Calculated properties

Within GGA-PBE, tin(IV) nitride (P31c, no. 159) (remark: doubtful) is found to have a directional harmonic mean hole mass ⟨1/mh*⟩⁻¹ of 1.498 m_e.
Sr2ZrTiO6 (Fm-3m) was studied in TPSS, where its average volume per atom equals 13.2 Å³/atom.
Within WC, NiCo2S4 (Fd-3m) (remark: doubtful: it includes the strain energy of another functional's geometry) is found to have a formation enthalpy of -0.59 eV atom⁻¹.
Within GLLB-SC, HfSnO2S (P4/mmm, no. 123) (at 2 GPa) is found to have a computed band gap of 1.38 eV.
AlFe2F9 (P-3m1, no. 164) was studied in PBE+U, where its magnetic moment per atom equals 0.00 Bohr magnetons per atom.
Within GGA-PBE, BST 50/50 (Pmm2, no. 25) is found to have a computed Eg^dir of 2.242 eV. In experiments on BaSrTi2O6 (alloy, Pm-3m), the smallest direct gap is 3.96 eV (film, optical transmittance).
GaB3N2P2 (Imm2) was studied in PBE+D3(BJ), where its computed Eg^dir equals 1.702 eV.
3R-silver aluminum oxide was studied in GGA-PBE (remark: without LO-TO splitting), where its highest-frequency Γ mode without LO–TO splitting equals 670 cm-1. In the lab, it shows a highest zone-centre phonon of 711 cm⁻¹ (3-layer polytype, powder, Raman).
Within PET-OMat-S (machine-learned potential), a sheet of Zn2NBr (+1% equibiaxial in-plane strain) (remark: without LO-TO splitting) is found to have a highest-frequency Γ mode without LO–TO splitting of 582 cm-1.
Within HSE06@PBE, 2H-AlAuO2 (P6_3/mmc, no. 194) ((0001)-plane biaxial strain: -1%) is found to have a computed band gap of 1.50 eV.
Within r²SCAN, Zr2PbBaO6 (Pmm2, no. 25) is found to have a conduction-band effective mass of 0.72 m_e.
Ni3PdGeSi3 (Pm, no. 6) ((100)-plane biaxial strain: -0.75%) was studied in GGA-PBE, where its average volume per atom equals 13.3 Å³/atom.